DFT results

We ran PBE on tetragonal Ba₂TaSnO₆ (space group P4/mmm, No. 123) and found that its lattice parameter a is 4.196 Å, its cell length c is 8.593 Å, its density ρ is 7.356 g/cc and its ⟨dNN⟩ is 2.233 Å.

We ran LDA (VWN) on orthorhombic AuSb₄ (space group Ccce, No. 68) (remark: doubtful) and found that its D(E) averaged from about 0.2 eV below to about 0.2 eV above EF is 0.435 states/eV per atom.

When rhombohedral InSbSeTe₂ (space group R3m, No. 160) ([11̄00] axis strained uniaxially by +0.75%) is calculated with PBE+D3(BJ), the average Poisson strain is -0.282 %.

When cubic CaF₂ (space group Fm3̄m, No. 225) (under biaxial strain of -3% in the (001) plane, other dimensions fixed) is calculated with PBEsol (remark: without LO-TO splitting), the ω_max(Γ) is 364 cm⁻¹. In experiments on unstrained CaF2 (fluorite, Fm-3m), the highest zone-centre phonon is 323 cm⁻¹ (single crystal, 300 K, Raman spectroscopy).

We ran PBE+D3(BJ)+U on tetragonal MgSnO₂ (space group P4mm, No. 99) and found that its cell volume per atom is 17.1 Å3/atom.

When monoclinic NiAlF₅ (space group C2/m, No. 12) (under biaxial strain of +1.6% in the (001) plane, other dimensions fixed) is calculated with PBEsol+U, the net spin moment is 0.00 μB per atom.

We ran r2SCAN on hexagonal GeSiO₄ (space group P6̄m2, No. 187) (under an applied pressure of 4 GPa) and found that its CBM effective mass is 0.55 m_e.

When tetragonal HfTiO₄ (space group I4̄m2, No. 119) is calculated with PBE+U, the frequency of the lowest Γ-point optical mode (negative values denote imaginary frequencies) is -100.4 cm⁻¹.

We ran PBE on hexagonal TaNbP₂ (space group P6̄, No. 174) (remark: doubtful: it includes the strain energy of another functional's geometry) and found that its formation energy per atom is -0.44 eV atom⁻¹.

When monoclinic Hg₄Zn₂Se₃Te₃ (space group Pm, No. 6) is calculated with PBEsol, the formation energy per atom is -0.26 eV atom⁻¹.

When monoclinic BaCu₂As₂ (space group C2/m, No. 12) is calculated with PBEsol, the D(E) averaged from about 0.2 eV below to about 0.2 eV above EF is 0.446 states/eV per atom.

We ran HSE06@PBE on a sheet of WMoS₄ (uniaxial strain εyy = +1.5%, y in-plane and ⊥ shortest lattice vector) and found that its theoretical direct band gap is 2.305 eV.

We ran PET-MAD-S 1.6 (machine-learned potential) on cubic LiZnN (space group P4̄3m, No. 215) and found that its aggregate shear-wave velocity VS is 4.021 km s⁻¹ and its Debye temperature from elastic wave velocities is 613.9 K.

When tetragonal BaTiO₃ (space group P4mm, No. 99) (biaxially strained by +3% in the (100) plane) is calculated with SevenNet-0 (machine-learned potential), the frequency of the lowest Γ-point optical mode (negative values denote imaginary frequencies) is -234.9 cm⁻¹.

We ran r2SCAN on monoclinic W₃Ta₅ (space group P2/m, No. 10) and found that its density ρ is 17.58 g/cc, its ⟨dNN⟩ is 2.759 Å, its lattice parameter a is 5.412 Å, its b-axis length is 4.576 Å, its cell length c is 5.640 Å and its angle between the a and c axes of the conventional cell is 100.1 degrees.

When orthorhombic Lu₂Mn₃B₂P₄ (space group Cmmm, No. 65) is calculated with PBE, the cell volume per atom is 13.2 Å3/atom.

When Nb2MoRu9 (space group P4/mmm) (at 4 GPa) is calculated with MACE-MPA-0 (machine-learned potential), the cell volume per atom is 14.7 Å3/atom.

When orthorhombic NbTiSiGe (space group Pmmm, No. 47) (under an applied pressure of 5 GPa) is calculated with PBE, the largest Ti–ligand distance in the first coordination shell is 2.952 Å and the volume change is -3.416 %.

We ran PBE+U on orthorhombic AgFeZrF₇ (space group Cmcm, No. 63) and found that its lattice parameter a is 6.753 Å, its b-axis length is 10.54 Å and its cell length c is 8.186 Å.

When monoclinic HfSi₂N₄ (space group Cc, No. 9) is calculated with PBE, the formation energy per atom is -1.05 eV atom⁻¹.

We ran PBEsol on AuBe5-type HfNi₅ (applied [110]–[001] shear of +1.5%) and found that its ⟨dNN⟩ is 2.438 Å, its distance from hafnium to the closest atom in its first coordination shell is 2.717 Å and its largest Hf–ligand distance in the first coordination shell is 2.868 Å.

We ran PBE on rhombohedral Pb₅S₃Te₂ (space group R3̄m, No. 166) (under biaxial strain of +1.6% in the (0001) plane, other dimensions fixed) (remark: doubtful) and found that its hole eff. mass (directional harmonic avg.) is 0.152 m_e.

We ran PBE on monoclinic PdPtGeSi (space group Pm, No. 6) (under an applied pressure of 10 GPa) and found that its electronic DOS g(EF) is 0.241 states/eV per atom.

We ran SevenNet-0 (machine-learned potential) on trigonal Cr₂WTa₃C₆ (space group P3, No. 143) and found that its incompressibility is 239 GPa.